Simulation summary

GeSiO4 (Cc) was studied in r2SCAN, where its enthalpy of formation equals -2.39 eV atom⁻¹.
Within r2SCAN, B2 LaMg (+1% equibiaxial strain in (110)) (remark: without LO-TO splitting) is found to have a highest optical phonon frequency at Γ of 199 1/cm.
Within PBEsol, bcc tungsten (-1% equibiaxial strain in (110)) is found to have an electronic DOS in a window of about ±0.2 eV centered on the Fermi energy of 0.452 states/eV per atom, an avg. Fermi velocity vF of 8.343 10⁵ m/s, a strain-induced change in total energy of 5.378 meV per atom and an average in-plane stress (tensile positive) of -5.779 GPa.
CaSO4 (calcium sulfate) (F-43m) (+1% uniaxial strain parallel to [111]) was studied in r2SCAN, where its me* equals 0.71 m0.
GaAl2PAs2 (P3m1) (-1.5% uniaxial strain along [0001]) was studied in LDA, where its hole effective mass (harmonic mean over directions) equals 0.174 m0.
Hf2GeSiO8 (Pm) was studied in HSE06@PBE, where its calculated band gap equals 4.47 eV.
Within PBEsol, sillimanite (Al2SiO5) (-1% uniaxial strain parallel to [001]) is found to have a largest Si–ligand distance in the first coordination shell of 1.654 angstrom and an average lateral strain of 0.257 %.
Within HSE06, CsCl-type cesium bromide is found to have a calculated band gap of 5.42 eV. When it is measured, the band gap is 7.3 eV.
antipolar orthorhombic hafnium oxide ((001) in-plane biaxial strain of +1.6%, no out-of-plane cell relaxation) was studied in CHGNet 0.3.0 (machine-learned potential), where its strain-induced change in total energy equals 8.603 meV per atom and its average in-plane stress (tensile positive) equals 7.080 GPa.
RbKPtI6 (F-43m) was studied in PBE (remark: doubtful: the gap is so narrow that the bands may be inverted), where its me* equals 0.29 m0.
Within SevenNet-l3i5 (machine-learned potential), Gd2SeO (R-3m) is found to have an enthalpy of formation of -2.20 eV atom⁻¹.
Within PBE, a sheet of SnGeSe2 (+2% uniaxial strain along a shortest lattice vector, other dimensions held) is found to have a strain-induced change in total energy of 2.083 meV per atom and a 2D uniaxial stress σ (positive in tension) of 0.784 N/m.
Within PBEsol, ZrTiO4 (zirconium titanate) (Cmmm) (-1.6% equibiaxial strain in (100)) is found to have a volume of 11.2 Å³/atom.
Within r2SCAN, Co2RhNiP2 (P-62m) (remark: doubtful) is found to have an electronic DOS in a window of about ±0.4 eV centered on the Fermi energy of 0.594 states/eV per atom and an electron spin polarization in an energy window around EF of -59.86 %.
NbNiSi4 (Amm2) (at 4 GPa) was studied in PBE, where its calculated band gap equals 0.00 eV.
Na3Y3Se5S (Cm) (at 2 GPa) was studied in PBEsol, where its volume equals 23.4 Å³/atom.
Within r2SCAN+D4, Cs2SiTe4 (P-1) (remark: doubtful: it includes the strain energy of another functional's geometry) is found to have an enthalpy of formation of -0.73 eV atom⁻¹.
Within PBE, VRuSi (P-62m) is found to have a unit-cell edge length a of 6.335 angstrom, a c-axis lattice parameter of 3.543 angstrom, a theoretical density of 7.287 g/cc and an average nearest-neighbor distance ⟨dNN⟩ of 2.464 angstrom.
Within PBEsol, MoCoAl10 (R-3) (+2.4% biaxial strain in the (0001) plane) is found to have a lattice strain perpendicular to the (0001) planes of -1.512 %.
Within PBE, GaAlO3 (P21) (+0.75% uniaxial strain parallel to [100]) is found to have a strain-induced change in total energy of 0.232 meV per atom and a uniaxial stress σ (positive in tension) of 0.635 GPa.
Within PET-OMAD-S+D3(BJ) (machine-learned potential), Cd2AsBr (P3m1) (remark: doubtful: the cell is unstable against strain in DFT) is found to have a bulk modulus B of 34 GPa.
Within PBEsol, ZrTaC2 (R-3m) is found to have a theoretical density of 10.45 g/cc, an average nearest-neighbor distance ⟨dNN⟩ of 2.254 angstrom, a unit-cell edge length a of 3.210 angstrom and a ⟨dNN⟩ (Zr site, 6-fold coordination) of 2.317 angstrom.
Within LDA, GeBiSbTe4 (P2) (+2.4% biaxial strain in the (001) plane) is found to have a strain-induced change in total energy of 5.536 meV per atom and an average in-plane stress (tensile positive) of 1.119 GPa.
Pd2GeSi (P4/mmm) (under an applied pressure of 8 GPa) was studied in LDA (VWN), where its calculated band gap equals 0.00 eV.